DFT results

AsGa2In3N4 [R3m, #160] by r²SCAN+SOC -> mean density of states in a window of roughly ±0.2 eV centred on EF 0.055 states/eV per atom
Ba2CdO3 [P-3m1, #164] by EV93 -> hole effective mass mh* harmonically averaged over directions 1.022 m_e
C6Si5V [P3m1, #156] by HSE06 -> mean density of states in a window of roughly ±0.4 eV centred on EF 0.056 states/eV per atom, degree of spin polarisation around EF 91.38 %, maximum site-projected spin moment 0.857 Bohr magnetons
F6MgNaRb2 [Fm-3m, #225] by HSE06 -> computed bandgap 0.00 eV
AlGa2N4Sc [P-42m, #111], -2.4% biaxial strain in the (100) plane, other dimensions held by mBJ -> computed bandgap 3.96 eV
B3GaN2P2 [Imm2, #44] by HSE06+D3(BJ) -> computed minimum direct band gap 1.917 eV
Ba3Bi4Cu2Mg2 [P-3m1, #164] by PBEsol -> compression modulus 39 GPa
Ga2HgSe2 [R-3m, #166] by LDA (remark: doubtful: it relaxed to a cell whose proportions differ from the given one's by over 8%) -> me* 0.09 m_e
O8ScV2Y [I-4m2, #119] by SCAN (remark: doubtful: it includes the strain energy of another functional's geometry) -> formation energy from the elements -3.28 eV/atom
CoGaMn2 [P4mm, #99], on the lattice of Mn2CoAl by AM05 (remark: doubtful) -> mean density of states in a window of roughly ±0.2 eV centred on EF 0.475 states/eV per atom, average electron speed at the Fermi level 1.899 10⁵ m/s, degree of spin polarisation around EF 71.35 %, maximum site-projected spin moment 2.196 Bohr magnetons
GeN2OSi [Cm, #8], +0.5% biaxial strain in the (001) plane by PBEsol -> elastic strain energy 0.513 meV atom⁻¹, avg. in-plane stress (+ = tension) 1.333 GPa
AgCuGa2Se2Te2 [P1, #1] by PBEsol -> compression modulus 58 GPa
L12 Pt3Ti, at 8 GPa by HSE06 -> average volume per atom 14.5 Å^3/atom; vs experiment: Pt3Ti (Pm-3m) at ambient pressure: volume 14.80 Å³/atom (diffraction)
GePbPt10 [P-1, #2] by PBEsol -> compression modulus 223 GPa
S2SeTe2Zn5 [R3m, #160] by AK13 -> hole effective mass mh* harmonically averaged over directions 0.414 m_e
FrCsPb2F6 [Fm-3m], -0.8% biaxial strain in the (111) plane by PBEsol -> elastic strain energy 0.431 meV atom⁻¹, avg. in-plane stress (+ = tension) -0.384 GPa